We ran PBEsol on Sr2ZnN2 [I4/mmm] (at 20 GPa) and found that its change in cell volume is -16.99 %.

When NbAl [I4₁/amd] is calculated with PBE, the density of states within about 0.2 eV of the Fermi energy is 0.571 states/eV per atom and the average electron speed at the Fermi level is 4.293 10⁵ m/s.

We ran PBEsol on CsAu [Pm-3m] (+1% biaxial strain in the (001) plane) and found that its K_0 is 15 GPa.

When rutile-type PdF₂ is calculated with PBEsol, the V/N is 13.5 Å^3/atom. Experiment gives it a volume of 13.64 Å³/atom (diffraction).

When PdTe₂ [P3̄m1] (+0.8% biaxial strain parallel to (0001)) is calculated with PBEsol, the V/N is 24.0 Å^3/atom. When unstrained PdTe2 (P-3m1) is measured, the volume is 23.90 Å³/atom (113 K, diffraction).

We ran PBEsol on TiSiC₂ [P3m1] and found that its unit-cell parameter a is 3.241 angstrom, its unit-cell edge length c is 5.057 angstrom, its ρ is 3.609 g/cm³, its mean nearest-neighbour distance is 1.913 angstrom, its shortest bond length from Ti to its first coordination sphere is 1.960 angstrom and its maximum distance from Ti to its first-shell neighbors is 2.109 angstrom.

When AgAl [P3m1] is calculated with r2SCAN, the room-temperature resistivity is 8.9 micro-ohm cm.

We ran HSE06@PBE on GaAlSb2 [I-42d] and found that its calculated band gap E_g is 1.35 eV.

We ran HSE06@PBE on SbPS₄ [I4̄] and found that its calculated minimum direct band gap is 1.454 eV.

When cubic perovskite CsCaF₃ is calculated with PBEsol (remark: without LO-TO splitting), the maximum zone-center phonon frequency (no LO-TO splitting) is 368 1/cm.

When Ag (+1.5% biaxial strain parallel to (001)) is calculated with PBE, the V/N is 18.0 Å^3/atom. Experiment gives unstrained Ag (Fm-3m) a volume of 17.06 Å³/atom (diffraction).

When ZrS [P6̄m2] (with the lattice vectors of TiS) is calculated with PBEsol, the density of states within about 0.2 eV of the Fermi energy is 0.193 states/eV per atom and the average electron speed at the Fermi level is 2.759 10⁵ m/s.

When RuIr [P-3m1] is calculated with PBEsol, the in-plane ρλ product is 4.910 10⁻¹⁶ Ω m² and the ρ_0 × λ (∥ c) is 5.772 10⁻¹⁶ Ω m².

We ran PET-OMat-S (machine-learned potential) on CsIn [Fd-3m] and found that its heat of formation is 0.02 eV atom⁻¹.

We ran HSE06@PBE on wurtzite ZnS (ε_biax = +2.25% in the (0001) plane, all other strains zero) and found that its calculated band gap E_g is 3.28 eV. As measured, unstrained ZnS (2H, P63mc) has a band gap of 3.91 eV (2 K, gap at Gamma).

When Nb4Ru2CN [P-3m1] is calculated with r2SCAN, the lowest Γ-point phonon frequency excluding acoustic modes (imaginary reported as negative) is 43.00 1/cm.